Simulation summary

NiPd (Pm-3m) / PW91 / mean density of states in a window of roughly ±0.2 eV centred on E_F 1.406 states/eV per atom / average v_F 2.894 10⁵ m/s / spin polarization ratio near the Fermi energy -60.63 % / largest on-site spin moment 0.820 μ_B
B27 FeB, FM / LDA / mean density of states in a window of roughly ±0.2 eV centred on E_F 0.801 states/eV per atom / spin polarization ratio near the Fermi energy -76.57 % / largest on-site spin moment 1.121 μ_B; vs lab value: FeB (Pnma): ordered moment = 1.1 μB (for Fe, 4 K, magnetisation)
Al₄Ba (I4/mmm), ε = +1.5% along [001], all other strain components zero / PBEsol / mean density of states in a window of roughly ±0.2 eV centred on E_F 0.272 states/eV per atom / E_strained − E_unstrained 1.729 meV/atom / uniaxial stress (tension positive) 1.639 GPa
Pt2GaBi (Pmmn), -1% biaxial strain in the (001) plane / SCAN / mean density of states in a window of roughly ±0.2 eV centred on E_F 0.367 states/eV per atom
VWC (Pmn21), -0.8% uniaxial strain along [100] / revPBE / mean density of states in a window of roughly ±0.2 eV centred on E_F 0.536 states/eV per atom
Zr₄HfC₂N₃ (R3m), pressurized to 8 GPa / SCAN / mean density of states in a window of roughly ±0.2 eV centred on E_F 0.222 states/eV per atom
GaCa₃ (Fm3̄m) / LDA / mean density of states in a window of roughly ±0.2 eV centred on E_F 0.730 states/eV per atom / average v_F 3.857 10⁵ m/s
MoNbN₂ (P3̄m1), (101̄0) biaxial strain, ε = -2.4% / PBE / mean density of states in a window of roughly ±0.2 eV centred on E_F 0.392 states/eV per atom / average v_F 5.800 10⁵ m/s / E_strained − E_unstrained 26.00 meV/atom / avg. in-plane stress (+ = tension) -16.38 GPa
MoCrN₂ (R3̄m), fixed TiMoN₂ cell / PBE / mean density of states in a window of roughly ±0.2 eV centred on E_F 0.595 states/eV per atom / average v_F 3.744 10⁵ m/s / spin polarization ratio near the Fermi energy 37.65 % / largest on-site spin moment 2.343 μ_B
Pt₃CoHf₂Si₄ (C222) / PBEsol / mean density of states in a window of roughly ±0.2 eV centred on E_F 0.535 states/eV per atom / spin polarization ratio near the Fermi energy 10.99 % / largest on-site spin moment 0.563 μ_B
CoRuMoNb (Pmmm), +2.4% (001) biaxial strain, out-of-plane dimension fixed / LDA / mean density of states in a window of roughly ±0.2 eV centred on E_F 1.199 states/eV per atom / average v_F 4.055 10⁵ m/s
V₂ZrNbSi₄ (Pmm2) / PBEsol / mean density of states in a window of roughly ±0.2 eV centred on E_F 0.701 states/eV per atom
L10 NiCu (P4/mmm), -1% uniaxial strain along [110] / PBEsol (remark: doubtful) / mean density of states in a window of roughly ±0.2 eV centred on E_F 1.130 states/eV per atom
BiMgScSb (P4/nmm) / PBE / mean density of states in a window of roughly ±0.2 eV centred on E_F 0.591 states/eV per atom
AgCoCa₂ (P4/mmm) / LAK / mean density of states in a window of roughly ±0.2 eV centred on E_F 0.645 states/eV per atom / average v_F 2.557 10⁵ m/s / spin polarization ratio near the Fermi energy -64.67 % / largest on-site spin moment 1.658 μ_B
Pt6Ge2Si (P-6), -2.4% biaxial strain in the (11-20) plane / AM05 / mean density of states in a window of roughly ±0.2 eV centred on E_F 0.193 states/eV per atom
L12 Al₃Sc, fixed ScGa₃ cell / PBEsol / mean density of states in a window of roughly ±0.2 eV centred on E_F 0.305 states/eV per atom
ordered EuS₀.₅Se₀.₅ (R3̄m) / PBEsol (remark: doubtful) / mean density of states in a window of roughly ±0.2 eV centred on E_F 0.553 states/eV per atom / spin polarization ratio near the Fermi energy 83.68 %
ordered Hf₀.₅Ti₀.₅Ge (Pmma), (001) biaxial strain, ε = +1.5% / LDA / mean density of states in a window of roughly ±0.2 eV centred on E_F 0.471 states/eV per atom / E_strained − E_unstrained 6.159 meV/atom / avg. in-plane stress (+ = tension) 3.349 GPa
InCa₃ (Fm3̄m), (111) biaxial strain, ε = +0.75% / r2SCAN / mean density of states in a window of roughly ±0.2 eV centred on E_F 0.657 states/eV per atom / average v_F 4.328 10⁵ m/s / E_strained − E_unstrained 0.802 meV/atom / avg. in-plane stress (+ = tension) 0.497 GPa
Co₃Ru₃MoTi (P4mm), pressurized to 6 GPa / TPSS / mean density of states in a window of roughly ±0.2 eV centred on E_F 1.116 states/eV per atom
ReMoS₆ (P4/m) / PBE / mean density of states in a window of roughly ±0.2 eV centred on E_F 0.358 states/eV per atom
CdPbSSe (Pmm2) / PBE (remark: doubtful) / mean density of states in a window of roughly ±0.2 eV centred on E_F 0.048 states/eV per atom
AgF₂ (P4₂/mnm) / PBE+D3(BJ) / mean density of states in a window of roughly ±0.2 eV centred on E_F 0.607 states/eV per atom / energy per atom referenced to the Pbca structure 18.90 meV/atom
MoSiC₂ (P3m1), (0001) biaxial strain, ε = +1.5% / PBE / mean density of states in a window of roughly ±0.2 eV centred on E_F 0.451 states/eV per atom / E_strained − E_unstrained 5.955 meV/atom / avg. in-plane stress (+ = tension) 5.470 GPa
WTaS₂Se₂ (P3m1), (0001) biaxial strain, ε = -1.2% / r²SCAN+D3(BJ) / mean density of states in a window of roughly ±0.2 eV centred on E_F 0.401 states/eV per atom / E_strained − E_unstrained 4.905 meV/atom / avg. in-plane stress (+ = tension) -3.252 GPa
Ge2SnC3 (P3m1) / rev-vdW-DF2 / mean density of states in a window of roughly ±0.2 eV centred on E_F 0.192 states/eV per atom
TiN (Fm3̄m), fixed HfN cell / LDA / mean density of states in a window of roughly ±0.2 eV centred on E_F 0.567 states/eV per atom / average v_F 5.605 10⁵ m/s
TaGe₂ (Fddd) / TPSS / mean density of states in a window of roughly ±0.2 eV centred on E_F 0.395 states/eV per atom
Ni₃Pt₃As₂ (P4̄m2) / PBEsol / mean density of states in a window of roughly ±0.2 eV centred on E_F 1.026 states/eV per atom
NiRh₂Ru (P3m1) / PBE / mean density of states in a window of roughly ±0.2 eV centred on E_F 1.439 states/eV per atom / average v_F 3.116 10⁵ m/s
BiTaNa₂O₆ (P4/mmm), uniaxial strain ε = +1% along [100] / PBEsol (remark: doubtful) / mean density of states in a window of roughly ±0.2 eV centred on E_F 0.221 states/eV per atom